DFT results

Crystal & Space group & Case & Theory & Remark & Volume [Å³ per atom] & lab value \\
\hline
rhombohedral Ni$_2$FeTeO$_6$ & R3 & (0001) plane strained biaxially by +1% & DFT (PBE) & not the ground state & 11.1 & - \\
cubic silver oxide & - & - & PET-MAD-S 1.6 (machine-learned potential) & - & 18.0 & volume = 17.98 Å³/atom (diffraction) \\
Co2GeSi & P21 & - & DFT (PBE) & - & 11.7 & - \\
1T-SnSe2 & P-3m1 & - & PBE+D3(BJ) & - & 25.6 & volume = 25.64 Å³/atom (diffraction) \\